Q: What does r²SCAN give for the (11-20) surface of Sr3PbGa2Ta2O12 (space group R-3)?
A: The surface energy is 1.31 J/m^2.

Q: What does HSE06+D3 give for B17AsN18 (space group No. 156)?
A: The calculated electronic band gap is 4.60 eV.

Task: estimate the HSE result for VO(AsO4) (space group No. 2).
Answer: calculated minimum direct energy gap 4.00 eV and calculated band gap including spin-orbit coupling 4.00 eV

Q: What does r²SCAN+rVV10 give for the (20-21) KXe34F surface (space group No. 187)?
A: The surface energy is 0.07 J/m^2.

Task: estimate the HSE result for Ga2Al4O9 (space group No. 15).
Answer: mean atomic volume 8.8 Å^3/atom

Q: What does r²SCAN give for SrCa2AlO4F (space group No. 140)?
A: The mean atomic volume is 12.6 Å^3/atom.

Q: What does r²SCAN give for MnAuHg (space group No. 107)?
A: The energy of the FM state above the lowest magnetic order (collinear or noncollinear) is 0.0 meV per magnetic atom.

Task: estimate the r²SCAN+rVV10 result for Ba3BiO (space group No. 221).
Answer: mean atomic volume 31.7 Å^3/atom

Q: What does r²SCAN give for MnHf29N40 (space group No. 12)?
A: The incompressibility is 204 GPa.

Task: estimate the PBE0 result for BaCa(O2)2 (space group P-1) (no spin).
Answer: calculated electronic band gap 5.69 eV

Q: What does r²SCAN give for TaZn2Ga (space group No. 123)?
A: The magnetic moment per atom is 0.00 μ_B/atom.

Task: estimate the a switching path (energies and Berry phases in r²SCAN) result for SrCa3Hf4O12 (space group No. 26).
Answer: intrinsic ferroelectric switching field E_sw 194.2 MV/cm

Task: estimate the r²SCAN result for a neutral O vacancy in IrMo2O6 (space group P42/mnm) (O-rich).
Answer: defect formation enthalpy ΔH_f 3.94 eV

Task: estimate the r²SCAN result for LuO(OH) (space group No. 38).
Answer: magnetic moment per atom 0.00 μ_B/atom

Task: estimate the r²SCAN result for the (0001) YThBeAl2Si3 surface (space group No. 156).
Answer: surface energy 0.91 J/m^2

Q: What does r²SCAN0 give for Ba35ZnO36 (space group P3m1) (remark: without LO-TO splitting)?
A: The highest phonon wavenumber at q = 0 (without LO–TO splitting) is 516 1/cm.

Q: What does r²SCAN give for Hf2CN (space group No. 141)?
A: The E_f is -1.57 eV per atom.

Q: What does r²SCAN give for ZnO (space group No. 59)?
A: The ρ is 6.07 g/cm^3 and the cohesive energy is 3.71 eV per atom.
As measured, ZnO (P63mc) has a cohesive energy of 3.78 eV per atom (heats of formation). As measured, ZnO (wurtzite, P63mc) has a density of 5.7 g/cm³ (300 K).

Q: What does r²SCAN give for HfTaSi2 (space group No. 11)?
A: The shear modulus is 104 GPa and the Young modulus is 264 GPa.

Task: estimate the r²SCAN+U result for FeReO5 (space group No. 85).
Answer: calculated electronic band gap 2.32 eV

Q: What does HSE give for Ca6Sc2O9 (space group No. 162)?
A: The calculated electronic band gap is 5.38 eV.

Q: What does HSE give for LuZnAsO (space group No. 166)?
A: The calculated minimum direct energy gap is 1.17 eV, the calculated band gap including spin-orbit coupling is 0.98 eV, the ρ is 8.12 g/cm^3 and the energy relative to competing phases is 37 meV per atom.

Task: estimate the HSEsol result for LiCu2AsS4 (space group No. 82).
Answer: calculated minimum direct energy gap 1.91 eV, calculated band gap including spin-orbit coupling 1.66 eV, ρ 3.85 g/cm^3 and energy relative to competing phases 18 meV per atom

Task: estimate the r²SCAN result for Ba3LaCu4OSe4F3 (space group No. 2).
Answer: mean atomic volume 19.9 Å^3/atom

Q: What does r²SCAN give for Sn7Nb12O44 (space group No. 2)?
A: The incompressibility is 138 GPa.

Q: What does r²SCAN give for Zr3Sn (space group No. 63)?
A: The mean atomic volume is 23.2 Å^3/atom.
Measurements on Zr3Sn (Pm-3n) find a volume of 22.31 Å³/atom (diffraction).

Q: What does HSE give for InNbN2 (space group No. 194)?
A: The calculated electronic band gap is 0.55 eV.

Task: estimate the r²SCAN result for the (100) Nb4SiS4 surface (space group No. 140).
Answer: E_vac − E_F 5.58 eV

Q: What does r²SCANh give for VFeOsAl (space group No. 216)?
A: The calculated electronic band gap is 0.44 eV.

Task: estimate the r²SCAN result for Au4Ge3P5 (space group P1).
Answer: mean atomic volume 19.7 Å^3/atom

Q: What does HSE give for Rb2BaO2 (space group No. 164)?
A: The calculated electronic band gap is 1.80 eV.

Q: What does r²SCAN give for RbC6 (space group No. 191)?
A: The ρ is 2.87 g/cm^3, the energy relative to competing phases is 50 meV per atom, the cohesive energy is 6.64 eV per atom and the density of states at the Fermi level is 0.31 per eV per atom.